Computed values

[rev-vdW-DF2] orthorhombic GeS (Pnma): lattice parameter a = 10.58 Å, unit cell dimension b = 3.687 Å, unit cell dimension c = 4.286 Å, D_calc = 4.158 g/cm3, mean NN distance = 2.462 Å, average interlayer distance d = 5.291 Å [experimental value: a = 10.44, b = 3.65, c = 4.3 Å (diffraction, on the paper's own axes), density 4.24 g/cm³ (orthorhombic)]
[PBEsol] orthorhombic BaCl2, (001)-oriented surface, t_film = 18.7 Å: γ_surf = 0.28 J m-2
[r²SCAN+rVV10] orthorhombic HfPtGe2 (Pmn21), (100)-oriented surface, t_film = 7.7 Å: calculated bandgap energy = 0.00 eV
[rev-vdW-DF2] MnNbBr6 (P-31m), S substituting for Br, 16.7% S: lattice parameter a = 6.494 Å, unit cell dimension c = 6.223 Å, average distance from the impurity site to the 2 nearest atoms = 2.337 Å, change in cell volume per atom = -1.197 %
[PET-MAD-S 1.6 (machine-learned potential)] rhombohedral ordered Ge0.375Si0.625 (R3m), Sb-for-Ge substitution (Sb_Ge) (site 3 of 3), site fraction 1/12: substitution energy E_sub = 0.77 eV
[HSEsol] 4H-SiC, (10-10)-oriented surface, H-terminated 8.0 Å slab: VBM depth below vacuum = 5.61 eV
[PBEsol] lautite (CuAsS) (Pnma), (001) surface, 8.2 Å film: WF = 4.86 eV
[r²SCAN+D3(BJ)] rock-salt BaSe (Fm-3m), (001) surface, 16.7 Å film: electron affinity = 2.17 eV [experimental value: BaSe (cubic, Fm-3m): electron affinity 0.95 eV (298 K)]
[PBEsol] hexagonal InAu2Bi (P-6m2), Cd-for-In substitution (Cd_In), site fraction 1/8 (remark: doubtful): substitution energy E_sub = 0.06 eV
[PBEsol] rhombohedral CsLuS2 (R-3m), (11-20)-oriented surface, t_film = 4.0 Å: γ_surf = 0.39 J m-2
[PBE] orthorhombic ordered Ta0.5Nb0.5As0.5P0.5 (Imm2): DOS near EF (about ±0.2 eV) = 0.167 states/eV per atom, Fermi velocity averaged over the Fermi surface = 3.541 10⁵ m/s
[r2SCAN] delafossite CuInO2 (R-3m), neutral In antisite on the Cu site (In_Cu), supercell size: 28 atoms: calculated largest gap near EF = 0.424 eV, calculated occupied-unoccupied gap = 0.424 eV